Simulation summary

## Sr2ScNbO6 (P4/mmm, #123)
PBEsol results
average volume per atom: 13.1 A^3/atom

## CrP (P63/mmc, #194), hexagonal wurtzite as starting point
PET-OMat-S (machine-learned potential) results
average volume per atom: 17.2 A^3/atom
experimental value: CrP (Pnma): volume 12.47 Å³/atom (diffraction)

## rock-salt GeSe (Fm-3m)
MS2 results
average volume per atom: 21.6 A^3/atom
experimental value: GeSe (Pnma): volume 22.91 Å³/atom (diffraction)

## YCr9Si2 (I41/amd, #141)
PBE results
average volume per atom: 13.3 A^3/atom